Computed values

alpha-cristobalite GeO2 (P41212)
functional: DFT-LDA
formation energy: -1.88 eV/atom
lab value: GeO2 (P3121): formation enthalpy = -550 kJ/mol (298 K, thermochemical tables)